Calculated properties

We ran GAM on Cd$_\text{Ga}$ in tetragonal Ag$_6$ZnGa in P4/mmm, #123 (1 out of 4) (remark: doubtful: it includes the strain energy of another functional's geometry) and found that its substitution energy E$_{sub}$ is 0.17 eV.

We ran r2SCAN on neutral V$_\text{Sb}$ (site 1 of 2) in monoclinic Sc$_6$AsP$_2$Sb$_3$ in C2/m, #12 (36 atoms per supercell) and found that its average outward displacement of the defect's nearest neighbors is 0.067 Å and its greatest distance moved by any host atom is 0.081 Å.

We ran r2SCAN on a neutral Si-on-Pt antisite (next to 4 Si) in Sc3Pt7Si4 in P-1 (28-atom cell, from the pure elements) and found that its E$_f$ is 2.38 eV.

When Au$_\text{Fe}$ (site 2 of 4) in cubic Fe$_{13}$Ge$_3$ in Pm-3m, #221 (1 out of 26) is calculated with PBEsol, the average DOS within approximately ±0.4 eV of the Fermi level is 0.953 states/eV per atom, the spin polarization around the Fermi energy is -8.14 % and the highest spin moment of any atom is 2.535 μ_B.

When neutral In$_\text{Sc}$ in tetragonal ScInN$_2$ in P-4m2, #115 (32 atoms per supercell) is calculated with HSE06, the calculated largest gap near E$_F$ is 2.303 eV and the calculated HOMO-LUMO gap is 2.303 eV.

When a (11-20) slab of trigonal IrNi$_2$Sb$_6$ in P-31m, #162 (film 13.3 angstroms in thickness) is calculated with PBEsol, the E$_{surf}$ is 1.18 J/m2.

When the (11-20) surface of Pb3Sn2Se5 in R-3m (4.3 Å film) is calculated with PET-OMAD-S (machine-learned potential), the E$_{surf}$ is 0.25 J/m2.

We ran HSE06+D3 on an atomically thin sheet of trigonal Ag$_2$TeI$_6$ in P-31m, #162 (4-layer) and found that its cleavage energy E$_{cl}$ is 0.13 J/m2.

When Mg4HgSeTe4 in I-4 is calculated with PBEsol, the directionally averaged hole effective mass (harmonic mean) is 0.398 m_e, the Voigt–Reuss–Hill shear modulus is 12.58 GPa, the aggregate Young's modulus Y (VRH) is 34.11 GPa, the C11 is 52.95 GPa, the C12 is 30.61 GPa and the C13 is 34.31 GPa.

We ran r2SCAN+SOC on the (010) surface of SnSi3C in Imm2 (7.5 Å film) and found that its average DOS within approximately ±0.2 eV of the Fermi level is 0.156 states/eV per atom.

We ran HSE06 on a (10-10) slab of hexagonal LaAg$_2$Sn in P6$_3$/mmc, #194 (film 12.4 angstroms in thickness) and found that its average DOS within approximately ±0.2 eV of the Fermi level is 0.496 states/eV per atom.

When a (10-11) slab of hexagonal ScCr$_6$Ge$_6$ in P6/mmm, #191 (film 7.6 angstroms in thickness) is calculated with BEEF-vdW (remark: doubtful: the cells may be in different spin or electronic states, so their differences needn't come from the stated change), the net magnetization is 0.38 μB/atom.

We ran AM05 on Te$_\text{Si}$ in andalusite (Al$_2$SiO$_5$) (1 out of 4) and found that its calculated largest gap near E$_F$ is 3.677 eV and its calculated HOMO-LUMO gap is 3.677 eV. Measurements on undoped Al2SiO5 (andalusite, Pnnm) find a band gap of 9.2 eV (300 K, normal-incidence specular reflectance).

When orthorhombic ScInSi$_2$O$_7$ in Imma, #74 is calculated with r2SCAN, the m$_e$* is 0.49 m_e.

When monoclinic Sn$_5$S$_2$Se$_8$ in C2/m, #12 is calculated with r2SCAN+D3(BJ) (remark: doubtful), the m$_e$* is 0.35 m_e.

When a (100) slab of tetragonal Cs$_2$CdGeTe$_4$ in I-42m, #121 (film 13.5 angstroms in thickness) is calculated with WC, the calculated band gap is 1.05 eV.

We ran LDA on Se$_\text{Sb}$ in orthorhombic InAl$_3$P$_2$Sb$_2$ in Cmm2, #35 (1 out of 8) (remark: doubtful: it includes the strain energy of another functional's geometry) and found that its substitution energy E$_{sub}$ is -0.47 eV.

When a (11-20) slab of hexagonal La$_2$Ni$_3$Ge in P-6m2, #187 (film 6.1 angstroms in thickness) is calculated with PBEsol, the average DOS within approximately ±0.2 eV of the Fermi level is 1.155 states/eV per atom.

When Ga$_\text{Zn}$ (site 1 of 2) in tetragonal MgZn$_4$Te$_5$ in I-4m2, #119 (1 out of 12) is calculated with HSE06 (remark: doubtful: it includes the strain energy of another functional's geometry), the substitution energy E$_{sub}$ is 1.46 eV.

We ran PBEsol on In$_\text{Mg}$ (next to 4 Mg and 12 Zn) in trigonal Mg$_3$TiZn$_8$ in P3m1, #156 (1 out of 9) and found that its substitution energy E$_{sub}$ is 0.40 eV.

When the (11-20) surface of CrNbCN in R3m (4.6 Å film) is calculated with HSE06, the calculated band gap is 0.00 eV.

When the (010) surface of InGa3AlSb5 in Cm (6.6 Å film) is calculated with PBEsol, the E$_{surf}$ is 0.57 J/m2.

We ran TM on Bi$_\text{Ti}$ (site 2 of 2) in D024 TiPt$_3$ (1 out of 12) (remark: doubtful: it includes the strain energy of another functional's geometry) and found that its substitution energy E$_{sub}$ is 3.52 eV.

We ran r2SCAN on neutral V$_\text{Al}$ (site 2 of 2) in tetragonal Sc$_{12}$GaAl$_3$ in P4/mmm, #123 (32-atom cell, chemical potentials of the pure elements) and found that its E$_f$ is 3.72 eV.

When GdFe5 in P6/mmm is calculated with PBEsol, the unit-cell edge length a is 4.912 Å and the c-axis lattice parameter is 3.886 Å. Measurements on it find a = 4.92, c = 4.11 Å (diffraction).

When orthorhombic La$_4$PtSeS$_2$ in Imma, #74 is calculated with PET-MAD-S 1.6 (machine-learned potential), the volume per atom is 26.9 Å³ per atom.

We ran MACE-MPA-0 (machine-learned potential) on Ta4CoNi in Cmme and found that its volume per atom is 15.7 Å³ per atom.

We ran PBEsol on TlAsF6 in R-3 and found that its calculated band gap is 4.24 eV.

We ran HSE03 on Hg$_\text{In}$ in damiaoite (PtIn$_2$) (1 out of 16) and found that its average DOS within approximately ±0.4 eV of the Fermi level is 0.365 states/eV per atom.

We ran LDA on monoclinic ZrTi$_2$Sn$_2$Se$_{10}$ in C2/m, #12 and found that its average DOS within approximately ±0.4 eV of the Fermi level is 0.282 states/eV per atom.

When a (11-20) slab of rhombohedral Co$_4$NiCu$_2$ in R3m, #160 (film 6.1 angstroms in thickness) is calculated with r2SCAN+rVV10, the net magnetization is 1.18 μB/atom.

When a neutral Nb-on-Ge antisite (next to 8 Nb and 2 Ta) in TaNb4Ge3 in C2/c (32-atom cell) is calculated with r2SCAN, the average DOS within approximately ±0.4 eV of the Fermi level is 0.563 states/eV per atom.